{"formula": "Ir3Fe", "sg": "Pm-3m, No. 221", "xc": "WC", "average volume per atom [A^3/atom]": 13.6}
{"formula": "YAB (Al3YB4O12)", "expt.": "volume 9.03 Å³/atom (diffraction)", "xc": "PET-OMat-S (machine-learned potential)", "average volume per atom [A^3/atom]": 9.2}
{"formula": "Sn2HgZnCu4Se4Te4", "sg": "Amm2, No. 38", "xc": "r2SCAN", "average volume per atom [A^3/atom]": 26.7}
{"formula": "PtPd2Yb", "sg": "P4/mmm, No. 123", "case": "under biaxial strain of -1.6% in the (001) plane", "xc": "r²SCAN+D3(BJ)-ATM", "average volume per atom [A^3/atom]": 16.5}
{"formula": "ordered Cd0.5Hg0.5S", "sg": "Pna21, No. 33", "case": "under biaxial strain of -0.75% in the (001) plane", "xc": "PBEsol", "average volume per atom [A^3/atom]": 24.8}
{"formula": "La12PdAuIn4", "sg": "P-62m", "case": "-1.5% biaxial strain in the (0001) plane", "xc": "PBEsol", "average volume per atom [A^3/atom]": 29.9}
{"formula": "RuHgRb2F6", "sg": "Fm-3m, No. 225", "xc": "PBEsol", "average volume per atom [A^3/atom]": 20.9}
{"formula": "ZnPd2Y", "sg": "Pmma, No. 51", "xc": "r2SCAN", "average volume per atom [A^3/atom]": 18.8}
{"formula": "HfZrTi2S4Se4", "sg": "C2/m", "case": "at 4 GPa", "xc": "GFN1-xTB (tight binding)", "remark": "doubtful: it relaxed to a cell whose proportions differ from the given one's by over 8%", "average volume per atom [A^3/atom]": 19.1}
{"formula": "NbTaMo2As6", "sg": "Cm, No. 8", "case": "external pressure of 6 GPa", "xc": "HSE06", "average volume per atom [A^3/atom]": 17.1}
{"formula": "MgGe2", "sg": "I4/mmm, No. 139", "xc": "PBEsol", "average volume per atom [A^3/atom]": 18.8}
{"formula": "Pd3V2", "sg": "I4/mmm, No. 139", "case": "-1.5% [110] uniaxial strain", "xc": "PBEsol", "average volume per atom [A^3/atom]": 13.8}
{"formula": "IrNb3", "sg": "Pm-3n, No. 223", "case": "under biaxial strain of -2.4% in the (111) plane", "expt.": "unstrained IrNb3 (Pm-3n): volume 16.89 Å³/atom (diffraction)", "xc": "PBEsol", "average volume per atom [A^3/atom]": 16.2}
{"formula": "ZnRu3Hf4", "sg": "P4/mmm, No. 123", "case": "external pressure of 2 GPa", "xc": "PBEsol", "average volume per atom [A^3/atom]": 16.5}
{"formula": "Mn2MoMgB4", "sg": "Pmmm, No. 47", "xc": "PBEsol", "average volume per atom [A^3/atom]": 9.5}
{"formula": "CaRbSbBr6", "sg": "P312, No. 149", "xc": "HSE06", "average volume per atom [A^3/atom]": 40.4}
{"formula": "Bi2Mn2Ca", "sg": "P-3m1, No. 164", "xc": "WC", "remark": "not the ground state", "average volume per atom [A^3/atom]": 27.3}
{"formula": "W3S2Se2Te2", "sg": "P3m1, No. 156", "case": "under biaxial strain of -3% in the (0001) plane", "xc": "HSE06+D3(BJ)", "average volume per atom [A^3/atom]": 19.0}
{"formula": "Ti2Ge", "sg": "I4/mcm", "xc": "HSE06", "average volume per atom [A^3/atom]": 16.0}
{"formula": "InZnPt2Mg2", "sg": "P-4m2, No. 115", "case": "external pressure of 4 GPa", "xc": "LDA", "average volume per atom [A^3/atom]": 18.4}
{"formula": "Mo5Al2C2N", "sg": "R-3m", "case": "at 5 GPa", "xc": "PET-OMAD-S (machine-learned potential)", "average volume per atom [A^3/atom]": 12.1}
{"formula": "ordered Sn0.5Ge0.5O2", "sg": "Cmmm, No. 65", "xc": "mBEEF", "average volume per atom [A^3/atom]": 10.7}
{"formula": "CoCuAl2", "sg": "I4/mmm", "case": "+2% uniaxial strain along [110]", "xc": "PET-OMAD-S (machine-learned potential)", "average volume per atom [A^3/atom]": 12.0}
{"formula": "Ga5InFe2Ti8", "sg": "I4/mmm, No. 139", "xc": "PET-OMat-S (machine-learned potential)", "average volume per atom [A^3/atom]": 15.6}